Computed values

O3-NaTiO2 (R-3m), Zr substituting for Ti, 1 in 7; LAK (remark: doubtful: it includes the strain energy of another functional's geometry); substitution energy: -0.42 eV
Cu2Sb (P4/nmm), (100) surface, 10.1 Å film; DFT-r2SCAN; work function: 4.64 eV
InGa₄As₃Sb₂(010) surface (Cm, #8), 4.2 Å film; DFT-PBEsol; computed smallest direct gap: 1.488 eV
SnGeSb₄Se₈ (Cm, #8), 2D sheet, 1 layer; vdW-DF-cx (remark: doubtful: the gap is so narrow that the bands may be crossed or inverted); computed band gap: 0.11 eV
Ir3Rh (I4/mmm); SevenNet-l3i5 (machine-learned potential); energy of formation: -0.03 eV/atom
ferruccite (sodium tetrafluoroborate), (001)-oriented surface, 10.4 Å film; HSE06@PBE; computed smallest direct gap: 10.31 eV
ordered W₀.₇₅Mo₀.₂₅Si₂(010) surface (Cmmm, #65), 7.8 Å film; DFT-PBEsol; work function: 4.53 eV
3C-germanium carbide, neutral lithium interstitial (Liᵢ), 32-atom cell, C-rich; DFT-r2SCAN (remark: doubtful); defect formation energy: 2.28 eV
GaAlAsSb (R3m, #160), lead at the aluminum position (Pb_Al), 1 in 7; DFT-PBEsol; lattice constant a: 4.220 Å; lattice constant c: 20.56 Å; mean distance from the doped site to its 4 nearest neighbours: 2.845 Å; change in volume per atom: 2.790 %
Ag2ZnO4 (I41/amd), B substituting for Zn, 1 in 4; DFT-r2SCAN (remark: doubtful: the moment doesn't fit the electron count, so bands are partly filled on this k-mesh); net spin moment of the cell: 0.581 μB; largest spin moment on one atom: 0.037 μB
Ti₂SiGeO₈ (Immm, #71); DFT-r2SCAN; volume: 9.5 Å³/atom
Rb₂CaZnF₆ (P4/mmm, #123), neutral missing fluorine atom (V_F) (next to 1 Zn), 30-atom cell, from the pure elements; PBEsol+D3 (remark: doubtful: it includes the strain energy of another functional's geometry); defect formation energy: 6.35 eV
CoAl (cobalt aluminide) (R-3m, #166); optB88-vdW; density of states within about 0.4 eV of the Fermi level: 0.944 states/eV per atom; spin polarisation near the Fermi level: -20.56 %; largest spin moment on one atom: 0.506 μB
orthorhombic dimolybdenum carbide(010) surface, 6.1 Å film; DFT-PBE; surface energy: 3.00 J/m2
Ba₃Cd₂As₄ (C2/m, #12); MACE-MPA-0 (machine-learned potential); volume: 30.5 Å³/atom; vs experimental value: volume = 29.56 Å³/atom (296 K, diffraction)
ScAgS2 (R3m); DFT-PBEsol; lattice constant a: 3.700 Å; lattice constant c: 20.28 Å; density: 4.495 g/cm³; mean distance to the nearest neighbour: 2.480 Å; shortest distance between two atoms: 2.390 Å